DFT results

When MgBeGe2P3Sb (P1) is calculated with r2SCAN+rVV10, the volume is 21.5 Å³/atom.
We ran PBEsol on ZrCuGaGe (P4/nmm, No. 129) and found that its density of states within about 0.4 eV of the Fermi level is 0.472 states/eV per atom.
When NaCaTa2N4 (P2/m) is calculated with BEEF-vdW, the density of states within about 0.4 eV of the Fermi level is 0.258 states/eV per atom.
In the lab, CuAsSe2 (phase not stated) shows a formation enthalpy of -73.8 kJ/mol, or -0.191 eV/atom (298 K, EMF). We ran r2SCAN on CuAsSe2 (Pna2_1, No. 33) and found that its formation energy is -0.10 eV/atom.
When a neutral Ba monovacancy (VBa) (16-fold site) in Ba5Al5Si (P-6m2, No. 187) (periodic cell with 44 atoms) is calculated with OFR2, the density of states within about 0.4 eV of the Fermi level is 0.554 states/eV per atom.
When Pb2TaRuO6 (R-3, No. 148) is calculated with PBEsol, the magnetic moment is 0.10 μB/atom.
As measured, FeAl6 (Cmcm) has a = 7.437 Å (diffraction, on the paper's own axes). We ran r2SCAN on FeAl6 (Cmcm, No. 63) and found that its lattice constant a is 7.368 Å, its lattice constant b is 6.403 Å and its lattice constant c is 8.677 Å.
We ran SevenNet-l3i5 (machine-learned potential) on the (11-20) surface of PdNiF6 (R-3) (7.4 Å film) and found that its surface energy is 0.64 J/m2.
We ran r2SCAN on Sr2MgAg4Ga3 (P-4m2, No. 115) and found that its density of states within about 0.4 eV of the Fermi level is 0.487 states/eV per atom.
When HfCoPdIn (F-43m, No. 216) is calculated with TM (remark: doubtful: the average over energy may be far from the value at the Fermi level itself, and can even change the other way), the spin polarisation near the Fermi level is -11.76 %.
We ran DD-PBE0 on MgCdS2 (R3m, No. 160) and found that its computed widest gap near the Fermi level is 3.252 eV and its computed gap between filled and empty levels is 3.252 eV.
We ran r2SCAN on Hf-site vanadium in Ba2HfTe4 (P2_1/m, No. 11) (1 in every 4 substituted) and found that its net spin moment of the cell is 1 μB and its largest spin moment on one atom is 1.239 μB.
We ran HSE06+D3(BJ) on a neutral Ga vacancy (site 1 of 4) in Ga4Al4TeSe7 (P3m1) (48-atom cell, from the pure elements) (remark: doubtful: it includes the strain energy of another functional's geometry) and found that its formation energy is 1.86 eV.
We ran r2SCAN+rVV10 on Zn-site In (InZn) (6-fold site) in Ti3Zn3N (Fd-3m, No. 227) (1 in every 12 substituted) and found that its density of states within about 0.4 eV of the Fermi level is 0.661 states/eV per atom.
We ran PBEsol on Pd5Ni2 (I4/mmm) and found that its lattice constant a is 2.696 Å and its lattice constant c is 25.87 Å.
When the (10-10) surface plane of Fe3Al2Si (P6_3/mmc, No. 194) (t_film = 8.3 Å) is calculated with HSE06, the computed band gap is 0.00 eV.
We ran HSE06 on the (110) surface plane of RuPt (P4/nmm, No. 129) (t_film = 7.6 Å) and found that its computed band gap is 0.00 eV.
When the (100) surface plane of Ba4SbTe2Br (I4/mmm, No. 139) (t_film = 10.3 Å) is calculated with HISS, the computed band gap is 1.37 eV.
When the (10-10) surface plane of Pb6Se5Te (P-3m1, No. 164) (t_film = 3.8 Å) is calculated with MS0, the electron affinity is 3.74 eV.
We ran r2SCAN on O-site P (PO) (site 3 of 3) in SiO2 (silicon dioxide) (Ama2, No. 40) (1 in every 24 substituted) and found that its net spin moment of the cell is 1 μB and its largest spin moment on one atom is 0.444 μB.
When a neutral Zr-on-Sb antisite defect (ZrSb) in Sc3ZrSb2 (P-4m2, No. 115) (periodic cell with 24 atoms) is calculated with HSE06, the density of states within about 0.4 eV of the Fermi level is 0.581 states/eV per atom.
When Y2PtTe (R3m, No. 160) is calculated with PBEsol, the computed band gap is 0.00 eV.
We ran WC on the (100) surface of Y8RuCu2 (C2/m) (8.1 Å film) and found that its density of states within about 0.2 eV of the Fermi level is 1.066 states/eV per atom.
When a neutral Sn-on-In antisite defect (SnIn) (site 3 of 4) in In9Sn2Bi (P4/mmm, No. 123) (periodic cell with 24 atoms) is calculated with r2SCAN, the mean outward shift of the defect site's first shell of neighbours is -0.006 Å and the largest shift of a host atom is 0.031 Å.
When Sc6SbSe5 (C2/m, No. 12) is calculated with r2SCAN, the formation energy is -1.70 eV/atom.
When ZnGa2Se3Te (C2) is calculated with vdW-DF-cx, the hole mass (harmonic mean over directions) is 0.272 m_e.
We ran r2SCAN+SOC on MgPt2Ga (P6_3/mmc, No. 194) and found that its density of states within about 0.4 eV of the Fermi level is 0.387 states/eV per atom.
When Mg2VO4 (Fd-3m, No. 227) is calculated with r2SCAN (remark: doubtful: this method may have relaxed the cell to another structure than the given one), the density of states within about 0.4 eV of the Fermi level is 0.192 states/eV per atom.
When the (110) surface plane of Ga3N2P (Cmc2_1, No. 36) (t_film = 10.2 Å) is calculated with r2SCAN+D4, the surface energy is 1.30 J/m2.
When the (100) surface plane of CaWO4 (calcium tungsten oxide) (I4_1/amd, No. 141) (t_film = 7.4 Å) is calculated with r2SCAN, the electron affinity is 2.88 eV.
When Ta2MoWS8 (Pmm2, No. 25) is calculated with r2SCAN+D3(BJ), the mean distance from W to its 6 nearest neighbours is 2.418 Å.
We ran HSE06 on the (110) surface plane of Hf3MnIr2 (P4/mmm, No. 123) (t_film = 4.6 Å) and found that its computed band gap is 0.00 eV.